First-principles data

learned potential, on a structure that it relaxed and DFT didn't predicts that a (001) slab of orthorhombic Mo2N (Cmcm) (slab: large) has a hydrogen adsorption energy predicted by a machine-learning interatomic potential on a structure optimised by the potential rather than by DFT of -0.52 eV, a nitrogen adsorption energy predicted by a machine-learning interatomic potential on a structure optimised by the potential rather than by DFT of -0.26 eV and a MLIP-predicted adsorption energy difference (H minus N) at the MLIP-optimized geometry without DFT reoptimization of -0.26 eV.
G0W0 from r2SCAN (with r2SCAN's spin-orbit coupling added) predicts that α-PbO2-type GeO2 (Pbcn) has a calculated lowest direct G₀W₀ quasiparticle gap including SOC of 4.72 eV and a calculated difference between the direct and fundamental band gaps (G0W0+SOC) of 0.00 eV.
r²SCAN gives AcAs (Fm-3m) a ΔEf of -1.78 eV per atom.
r2SCANh gives orthorhombic SrZn15SeS15 (Pmc21) a magnetic moment of 0.00 μB/atom.
r²SCAN predicts that orthorhombic Au5Al6O12 (Amm2) has a G of 77 GPa and an E-modulus of 202 GPa.
r2SCAN+rVV10 gives orthorhombic OsSbS (Fdd2) a bulk modulus of 165 GPa.
r²SCAN gives orthorhombic VCoNi2 (Cmcm) a ρ of 8.66 g/cc, an energy relative to the most stable decomposition products of 16 meV per atom, an E_coh per atom of 4.83 eV per atom and an electronic density of states at the Fermi level N(EF) of 0.60 per eV per atom.
r²SCAN predicts that H in an interstitial position in rock-salt SrTe has a binding energy of a single interstitial H atom of -1.82 eV, a relaxation volume of one H interstitial of -0.1 Å³ and a difference in total cell magnetic moment (with minus without one interstitial H atom) of 1 μB.
r²SCAN gives triclinic BaTeO2F4 (P1) a magnetic moment of 0.00 μB/atom.
r2SCAN+U predicts that Ca2Fe2O5 (P-3m1) has a weighted surface energy of the Wulff shape of 0.74 J m-2, a fractional area of the dominant set of symmetry-equivalent faces on the Wulff polyhedron of 65 %, a flatness of the Wulff construction of 1.17, an elongation of the Wulff shape of 1, an equilibrium morphology sphericity of 0.84 and an E_f of a 5 nm nanoparticle of -2.298 eV per atom.
r2SCAN+rVV10 predicts that orthorhombic CsRbBa3PtHfTa2O13 (Cmcm) has a ρ of 8.04 g/cc, an energy relative to the most stable decomposition products of 1 meV per atom and an E_coh per atom of 6.31 eV per atom.
r2SCAN0 predicts that cubic Mg2SiO4 (Fd-3m) has a calculated direct band gap of 8.54 eV, a ρ of 3.63 g/cc and an energy relative to the most stable decomposition products of 52 meV per atom. In experiments on it, the density is 3.563 g/cm³ (γ (ringwoodite), 298 K). In experiments on Mg2SiO4 (forsterite, Pnma), the band gap is 8.7 eV (300 K, normal-incidence specular reflectance).
r2SCAN+rVV10 gives orthorhombic Rb2CuAs (Cmcm) a bulk modulus of 22 GPa.
r²SCAN gives TlBa2F7 (R-3) a ΔEf of -3.34 eV per atom.
r²SCAN gives orthorhombic BaGe4O9 (Pca21) a V/N of 13.4 Å³ per atom. As measured, BaGe4O9 (P3) has a volume of 13.17 Å³/atom (diffraction).
r²SCAN gives Hf16AgC12S8 (P2/m) a V/N of 15.4 Å³ per atom.